Experimentally, Sc4C3 (I-43d) has a bulk modulus of 157 GPa. r²SCAN gives Sc4C3 [No. 220] a K0 of 118 GPa.